{"formula": "Si6 Ta1 W2", "sg": "C2/m", "xc": "PET-OMat-S (machine-learned potential)", "remark": "without LO-TO splitting", "highest-frequency Γ mode without LO–TO splitting [cm⁻¹]": 407}
{"formula": "Mg4 N1", "sg": "Pm-3m", "xc": "PBE+D2", "remark": "without LO-TO splitting", "highest-frequency Γ mode without LO–TO splitting [cm⁻¹]": 453}
{"formula": "Sr3HfZrO7", "sg": "I4mm", "xc": "SevenNet-l3i5 (machine-learned potential)", "remark": "without LO-TO splitting", "highest-frequency Γ mode without LO–TO splitting [cm⁻¹]": 680}
{"formula": "AuBr", "sg": "P42/ncm", "case": "-2% uniaxial strain along [100]", "xc": "PBE+D3(BJ)", "remark": "without LO-TO splitting", "highest-frequency Γ mode without LO–TO splitting [cm⁻¹]": 240}
{"formula": "Au1 Bi1 O1 Se1", "sg": "R3m", "xc": "MACE-MPA-0 (machine-learned potential)", "remark": "without LO-TO splitting", "highest-frequency Γ mode without LO–TO splitting [cm⁻¹]": 260}
{"formula": "Ge1 Mg1 N2", "sg": "P3m1", "xc": "PBE", "remark": "without LO-TO splitting", "highest-frequency Γ mode without LO–TO splitting [cm⁻¹]": 790}
{"formula": "S1 Te4 Zn5", "sg": "R3m", "xc": "PET-MAD-S 1.6 (machine-learned potential)", "remark": "without LO-TO splitting", "highest-frequency Γ mode without LO–TO splitting [cm⁻¹]": 304}
{"formula": "cubic SrTiO3", "sg": "Pm-3m", "case": "-2% axial strain in the [001] direction", "xc": "PBEsol", "remark": "without LO-TO splitting", "highest-frequency Γ mode without LO–TO splitting [cm⁻¹]": 577, "experimental value": "unstrained SrTiO3 (cubic perovskite, Pm-3m): highest zone-centre phonon 546 cm⁻¹ (earlier experimental reports)"}
{"formula": "Al1 Ga1 In1 Sb3", "sg": "Cm", "xc": "MACE-MPA-0 (machine-learned potential)", "remark": "without LO-TO splitting", "highest-frequency Γ mode without LO–TO splitting [cm⁻¹]": 286}
{"formula": "Cd1 Pb3 Se1 Te3", "sg": "Pmmm", "case": "-1.2% axial strain in the [010] direction", "xc": "GFN1-xTB (tight binding)", "remark": "without LO-TO splitting", "highest-frequency Γ mode without LO–TO splitting [cm⁻¹]": 165}
{"formula": "Au3 Zn1", "sg": "Pm-3m", "case": "cell parameters taken from Au3Cd", "xc": "PBEsol", "remark": "without LO-TO splitting", "highest-frequency Γ mode without LO–TO splitting [cm⁻¹]": 120}
{"formula": "Cd1 S1 Se1 Zn1", "sg": "R3m", "xc": "PBEsol", "remark": "without LO-TO splitting", "highest-frequency Γ mode without LO–TO splitting [cm⁻¹]": 277}
{"formula": "Mg2CdWSe6", "sg": "Imm2", "xc": "PET-OMAD-S (machine-learned potential)", "remark": "without LO-TO splitting", "highest-frequency Γ mode without LO–TO splitting [cm⁻¹]": 304}
{"formula": "C2 In1 Nb1", "sg": "P63mc", "xc": "PBEsol", "remark": "doubtful; without LO-TO splitting", "highest-frequency Γ mode without LO–TO splitting [cm⁻¹]": 807}
{"formula": "La2 O3", "sg": "P-3m1", "case": "+2.4% isotropic strain within the (10-10) plane", "xc": "r2SCAN+D4", "remark": "without LO-TO splitting", "highest-frequency Γ mode without LO–TO splitting [cm⁻¹]": 440, "experimental value": "unstrained La2 O3 (P-3m1): highest zone-centre phonon 408 cm⁻¹ (single crystal, Raman spectroscopy)"}
{"formula": "Al1 C1 O1 Tl1", "sg": "P63mc", "xc": "r2SCAN", "remark": "without LO-TO splitting", "highest-frequency Γ mode without LO–TO splitting [cm⁻¹]": 755}
{"formula": "rock-salt HfC", "sg": "Fm-3m", "xc": "PBEsol", "remark": "without LO-TO splitting", "highest-frequency Γ mode without LO–TO splitting [cm⁻¹]": 461}
{"formula": "S5 Se3 Sn4", "sg": "Cm", "xc": "PET-OMAD-S+D3(BJ) (machine-learned potential)", "remark": "without LO-TO splitting", "highest-frequency Γ mode without LO–TO splitting [cm⁻¹]": 331}
{"formula": "Al3 As1 N1 P1", "sg": "Imm2", "xc": "PET-OMAD-S (machine-learned potential)", "remark": "without LO-TO splitting", "highest-frequency Γ mode without LO–TO splitting [cm⁻¹]": 501}
{"formula": "Ge1 Si3", "sg": "R3m", "case": "-1.5% isotropic strain within the (0001) plane", "xc": "SevenNet-l3i5 (machine-learned potential)", "remark": "without LO-TO splitting", "highest-frequency Γ mode without LO–TO splitting [cm⁻¹]": 450, "experimental value": "Si0.75Ge0.25 (diamond-type random alloy, Fd-3m): highest zone-centre phonon 502 cm⁻¹ (film, 300 K, Raman scattering)"}
{"formula": "Te1 Zn1", "sg": "F-43m", "xc": "LDA", "remark": "without LO-TO splitting", "highest-frequency Γ mode without LO–TO splitting [cm⁻¹]": 194, "experimental value": "highest zone-centre phonon 177 cm⁻¹ (zinc blende, single crystal, 300 K, off-resonance Raman)"}
{"formula": "Hg1 Te2 Zn1", "sg": "P-4m2", "xc": "Stillinger-Weber (force field)", "remark": "without LO-TO splitting", "highest-frequency Γ mode without LO–TO splitting [cm⁻¹]": 260}
{"formula": "NiCl2", "case": "sheet, +1.2% biaxial strain in its plane", "xc": "PBEsol", "remark": "without LO-TO splitting", "highest-frequency Γ mode without LO–TO splitting [cm⁻¹]": 264}
{"formula": "Ba2YNbO6", "sg": "Fm-3m", "xc": "PET-OMat-S (machine-learned potential)", "remark": "without LO-TO splitting", "highest-frequency Γ mode without LO–TO splitting [cm⁻¹]": 774, "experimental value": "highest zone-centre phonon 806 cm⁻¹ (powder, Raman)"}
{"formula": "Al2 N4 Sc1 Y1", "sg": "P2/m", "case": "-1.5% isotropic strain within the (001) plane", "xc": "SevenNet-0 (machine-learned potential)", "remark": "without LO-TO splitting", "highest-frequency Γ mode without LO–TO splitting [cm⁻¹]": 740}
{"formula": "Mg2 Pb1 Se1 Te2", "sg": "Cm", "case": "cell parameters taken from PbCd2SeTe2", "xc": "r2SCAN", "remark": "without LO-TO splitting", "highest-frequency Γ mode without LO–TO splitting [cm⁻¹]": 273}
{"formula": "Al5 B1 N5 P1", "sg": "P3m1", "xc": "PET-OMAD-S (machine-learned potential)", "remark": "without LO-TO splitting", "highest-frequency Γ mode without LO–TO splitting [cm⁻¹]": 893}
{"formula": "Cl1 K1 Se3", "sg": "R3m", "xc": "LDA", "remark": "without LO-TO splitting", "highest-frequency Γ mode without LO–TO splitting [cm⁻¹]": 293}
{"formula": "Cd2 Ga1 In3 O8", "sg": "R-3m", "xc": "MACE-MPA-0 (machine-learned potential)", "remark": "without LO-TO splitting", "highest-frequency Γ mode without LO–TO splitting [cm⁻¹]": 590}
{"formula": "Cl5 Cs3 Tl2", "sg": "P4/mmm", "xc": "PET-MAD-S 1.6 (machine-learned potential)", "remark": "without LO-TO splitting", "highest-frequency Γ mode without LO–TO splitting [cm⁻¹]": 168}
{"formula": "tetragonal WSi2", "xc": "PET-OMat-S (machine-learned potential)", "remark": "without LO-TO splitting", "highest-frequency Γ mode without LO–TO splitting [cm⁻¹]": 434, "experimental value": "WSi2 (I4/mmm): highest zone-centre phonon 450 cm⁻¹ (film, Raman scattering)"}
{"formula": "AsNbO4", "sg": "P-1", "xc": "MACE-MPA-0+D3(BJ) (machine-learned potential)", "remark": "without LO-TO splitting", "highest-frequency Γ mode without LO–TO splitting [cm⁻¹]": 847}